DFT results

Crystal  Symmetry  System  Theory  Remark  Result  measured
SrCaBr4  Cmmm  -  GW (G0W0 from r2SCAN)  -  calculated minimum vertical band gap 7.357 eV  -
Y6MoO12  R-3  -  HSE06  -  calculated minimum vertical band gap 3.722 eV  -
ZnIn2SnAs4  I-42m  -  rSCAN  doubtful: the gap is so narrow that the bands may be crossed or inverted  calculated minimum vertical band gap 0.138 eV  -
Sn2ZrS3Se3  P3m1  at 2 GPa  evGW0@r2SCAN  -  calculated minimum vertical band gap 1.789 eV  -
HgCd2ZnTe4  I-4  -  HSE06  -  calculated minimum vertical band gap 1.213 eV  -
InP  -  -  HSE06  -  calculated minimum vertical band gap 1.395 eV  band gap = 1.35 eV (cubic (-43m))
CdPb2S3  Immm  +1.6% biaxial strain in the (001) plane, other dimensions held  DD-RSH-CAM  -  calculated minimum vertical band gap 1.765 eV  -
Ag3AlGa2O6  C2/m  -  PBEsol+D3(BJ)  -  calculated minimum vertical band gap 0.824 eV  -
Cs4Cu4Te3Se  Cm  -  evGW@r2SCAN  -  calculated minimum vertical band gap 2.397 eV  -
r-BN  -  -1% biaxial strain in the (0001) plane  HSE06  -  calculated minimum vertical band gap 6.185 eV  BN (hexagonal (h-BN), P63/mmc): smallest direct gap = 6.45 eV (film, doped, 300 K, photocurrent excitation spectroscopy)
K2GaH5  P4/mmm  -  DD-RSH-CAM  -  calculated minimum vertical band gap 3.902 eV  -
orthorhombic ZnGeN2  -  +2% uniaxial strain along [100], other dimensions held  BLYP  -  calculated minimum vertical band gap 1.939 eV  unstrained ZnGeN2 (Pna21): band gap = 3.3 eV (approximate value)
cubic Cs2NaAlF6  -  +2% biaxial strain in the (001) plane  HSE06  -  calculated minimum vertical band gap 8.921 eV; strain energy per atom 1.250 meV/atom; average in-plane stress (tensile positive) 0.617 GPa  -
Na2Ga2OSe3  C2  -  HSE06  -  calculated minimum vertical band gap 2.978 eV  -
SrMg2AsSb  P3m1  on the lattice of CaMg2AsSb  PBEsol+D3  -  calculated minimum vertical band gap 1.278 eV  -
cubic perovskite CsHgF3  Pm-3m  -3.6% biaxial strain in the (111) plane, other dimensions held  GLLB-SC  -  calculated minimum vertical band gap 4.762 eV  -